1. Ag-Zn-Al compound AgZnAl<sub>2</sub> (R-3m): r²SCAN density ρ 5.91 g/cc, decomposition energy (negative if stable) 28 meV per atom, energy of cohesion 2.88 eV per atom, Fermi-level density of states 0.26 per eV per atom
2. PrBi<sub>2</sub>O<sub>4</sub>Br (P4/mmm): HSE06 (remark: 4f levels left out) calculated smallest direct gap 2.80 eV, calculated fundamental gap including spin–orbit effects 1.94 eV
3. manganese scandium selenide MnSc<sub>2</sub>Se<sub>4</sub> (Fd-3m): r²SCAN maximum local magnetic moment 4.30 μB, magnetic polarization J 0.00 T, lowest energy among non-FM spin configurations, referenced to FM -5 meV per magnetic atom [experimental value: ordered moment 3.57 μB (for Mn, 1.25 K, neutron powder diffraction), saturation moment per atom 0.6786 μB (single crystal, in a saturating field, 0.5 K, pulsed-field magnetization to 23 T)]
4. Sr-Pd-Bi compound Sr<sub>2</sub>Pd<sub>2</sub>Bi<sub>3</sub> (Cmcm): r2SCAN+rVV10 energy cost of the most favourable interchange of two atoms of different species 0.25 eV
5. CsK(ClO<sub>4</sub>)<sub>2</sub> (R-3m): an optimally tuned hybrid with spin-orbit coupling calculated energy band gap 10.93 eV
6. CdGaSbTe (R3m), neutral Te vacancy (V<sub>Te</sub>), Te-rich: r2SCAN+rVV10 formation energy E<sub>f</sub> 2.18 eV
7. AgCdGaTe3 (C2221): r2SCAN+rVV10 density ρ 5.89 g/cc, decomposition energy (negative if stable) 7 meV per atom, energy of cohesion 2.85 eV per atom
8. Re-Rh compound Re<sub>2</sub>Rh (Cmcm): r2SCAN+rVV10 K<sub>0</sub> 373 GPa
9. iron tungsten sulfide FeW<sub>7</sub>S<sub>16</sub> (Cm), no spin: HSE06+D3 formation energy from the elements -0.74 eV per atom
10. Ge<sub>2</sub>Te<sub>3</sub> (C2/c): r2SCAN+rVV10 interlayer slip barrier per unit area 4.30 meV/Å^2, barrier height for layer gliding (at the higher-barrier gap where there are two) 4.30 meV/Å^2
11. Mn2Fe3Ga3 (Cmmm): r²SCAN density ρ 7.87 g/cc, decomposition energy (negative if stable) 41 meV per atom, energy of cohesion 3.76 eV per atom, Fermi-level density of states 0.42 per eV per atom
12. MgMnB<sub>2</sub>O<sub>5</sub> (P-1): HSE06 formation energy from the elements -2.52 eV per atom
13. Ta5N6 (P63/mcm), dilute Os solute: r²SCAN enthalpy of dissolution per Os atom 1.82 eV, ΔH<sub>sol</sub>(Os) at saturation 1.82 eV, volume change per Os solute atom -0.4 Å3
14. Ni-Pt compound Ni<sub>5</sub>Pt<sub>7</sub> (C2/m), He in an interstitial position (He<sub>i</sub>): r²SCAN binding energy of a single interstitial He atom -3.54 eV, ΔV<sub>rel</sub>(He_i) 8.8 Å3, change in total magnetic moment of the cell on adding one He atom 0.87 μB
15. Ca7Ta32VO88 (P312): HSE06 calculated energy band gap 2.70 eV
16. manganese scandium oxide MnSc<sub>2</sub>O<sub>4</sub> (Fd-3m), neutral Sc vacancy (V<sub>Sc</sub>), Sc-rich: r²SCAN formation energy E<sub>f</sub> 10.12 eV